chalcopyrite-ordered In0.5Ga0.5As | DFT-HSE06 | atomic volume: 26 Å3/atom
MnTaGaC [P-3m1] | DFT-PBEsol | electronic DOS in a window of about ±0.2 eV centered on the Fermi energy: 0.394 states/eV per atom | near-E_F spin polarization: -18.89 % | Voigt–Reuss–Hill shear modulus: 113.9 GPa | Hill-averaged Young's modulus: 285.2 GPa | elastic constant C11: 347.7 GPa | elastic constant C12: 122.3 GPa
K3AlP2 [Ibam], +2.4% biaxial strain in the (001) plane | DFT-PBEsol (remark: doubtful) | ⟨ε_∞⟩: 6.088 | static refractive index n(0) averaged over directions: 2.467
YHfSbO6 [P312] | DFT-PBEsol (remark: doubtful) | hole effective mass m_h* harmonically averaged over directions: 2.751 mₑ
Pd6HfSn [Fm-3m] | PET-OMAD-S (machine-learned potential) | polycrystalline transverse sound velocity: 2.508 km/s | θ_D from the mean sound velocity: 334.3 K
ordered Ge0.5Si0.5C [P-6m2], +1.5% uniaxial strain along [1-100] | rev-vdW-DF2 (remark: doubtful: two programs disagree under rev-vdW-DF2) | lattice thermal conductivity in the c direction at room temperature: 1.732 W/(m K)
Mg2Sc2MoWO8 [C2/m], +1.5% uniaxial strain along [010] | vdW-DF2 (remark: not the ground state; doubtful: the run may have ended in a false, metastable or unconverged electronic or spin state) | maximum atom-resolved spin moment: 0.000 μB
Sr2ZnHg3Al4 [Amm2] | DFT-PBEsol | E_f: -0.4 eV per atom
TeBr3 [Cm] | optB88-vdW | lowest zone-center optical phonon frequency (negative if imaginary): 27.86 1/cm
MgAs2O6 [P-31m] | DFT-PBEsol | lowest zone-center optical phonon frequency (negative if imaginary): 190.7 1/cm | ⟨ε_∞⟩: 3.730 | Tr(κ_L)/3 at room temperature: 17.05 W/(m K) | 300 K lattice thermal conductivity (LTC) transverse to the c axis: 21.61 W/(m K) | lattice thermal conductivity in the c direction at room temperature: 7.932 W/(m K) | mean κ_lat of the monoisotopic crystal at room temperature: 17.18 W/(m K)
ordered Mg0.8Cd0.2Te [R3m] | DFT-PBEsol | atomic volume: 34 Å3/atom
CsYSe2 [R-3m] | DFT-r2SCAN | hole effective mass m_h* harmonically averaged over directions: 0.495 mₑ
Sc2TiIr3 [P2/m] | PBEsol+DMFT | largest long-lived d-shell local moment in the paramagnetic state: 0.092 μB | max. d-shell μ_inst: 1.558 μB | m*/m_band: 1.055
α-PbO [P4/nmm], +0.8% uniaxial strain along [100] | rVV10 | atomic volume: 21 Å3/atom [expt.: unstrained PbO (P4/nmm): volume 19.88 Å³/atom (300 K, diffraction)]
ordered Na1.75Li0.25O [Imm2] | MACE-MPA-0+D3(BJ) (machine-learned potential) | highest Γ-point phonon frequency of the simulation cell: 468.5 1/cm | energy relative to the composition-weighted average of Li2O and Na2O in their P42/mnm forms: 21.85 meV atom⁻¹
NbS [P-6m2] | PET-OMAD-S (machine-learned potential) | elastic constant C44: 117.1 GPa | Poisson's ratio from the Hill-averaged bulk and shear moduli: 0.304 | isotropic aggregate V_P: 6.337 km/s | polycrystalline transverse sound velocity: 3.365 km/s | θ_D from the mean sound velocity: 452.2 K
W3TaSi8 [P4/mmm] | r2SCAN+SOC | E_f: -0.3 eV per atom
Ti2CAs [R3m] | DFT-PBEsol | E_f: -0.9 eV per atom
CMo2 [P-3m1] | DFT (LDA) | electronic DOS in a window of about ±0.4 eV centered on the Fermi energy: 0.536 states/eV per atom
TiZn5 [Cmmm] | PET-MAD-S 1.6 (machine-learned potential) | E_f: -0.2 eV per atom
RbNaCu2Se2 [P-3m1] | PET-OMat-S (machine-learned potential) | lowest zone-center optical phonon frequency (negative if imaginary): 44.71 1/cm
hexagonal FeGe [P6/mmm], -1.2% uniaxial strain along [1-100] | DFT-HSE06 | electronic DOS in a window of about ±0.2 eV centered on the Fermi energy: 0.302 states/eV per atom | near-E_F spin polarization: -8.81 % | maximum atom-resolved spin moment: 2.909 μB | strain energy: 1.305 meV atom⁻¹ | tension-positive uniaxial stress: -2.349 GPa [expt.: unstrained FeGe (B35-type hexagonal kagome (CoSn type), P6/mmm): ordered moment 1.5 μB (single crystal, for Fe, neutron scattering)]
O1-NiO2, +1.6% uniaxial strain along [1-100], other dimensions held | M06-SX | calculated band gap E_g: 3.0 eV
BaZnOS [P63mc] | DFT-r2SCAN | atomic volume: 21 Å3/atom [expt.: BaZnOS (Cmcm): volume 19.47 Å³/atom (240 K, diffraction)]